Computed values

Experimentally, unstrained K2TeBr6 (Fm-3m) has a volume of 34.47 Å³/atom (diffraction). We ran HSE06 on cubic K2TeBr6 (space group Fm-3m, cubic) (-3% uniaxial strain parallel to [001]) and found that its volume per atom is 35.5 Å^3/atom.
When TlTaF8 (space group Amm2) is calculated with PBEsol, the volume per atom is 13.7 Å^3/atom.
As measured, ZrGe2 (Cmcm) has a volume of 17.78 Å³/atom (diffraction). When ZrGe2 (space group I4/mmm, tetragonal) is calculated with PET-OMAD-S (machine-learned potential), the volume per atom is 17.7 Å^3/atom.
We ran r2SCAN on BiLuO4 (space group P21/c, monoclinic) and found that its volume per atom is 13.1 Å^3/atom.
When Co5Rh3 (space group I-4m2, tetragonal) is calculated with PET-OMat-S (machine-learned potential), the volume per atom is 12.2 Å^3/atom.
When Co5Pd4 (space group I4/mmm, tetragonal) is calculated with PET-OMat-S (machine-learned potential), the volume per atom is 13.0 Å^3/atom.
We ran r²SCAN+D3(BJ) on C2H6Se6 (space group P21/c, monoclinic) (-1% uniaxial strain parallel to [010]) and found that its volume per atom is 18.5 Å^3/atom.
When Zr2SnSrO6 (space group R3, rhombohedral) is calculated with r2SCAN, the volume per atom is 15.9 Å^3/atom.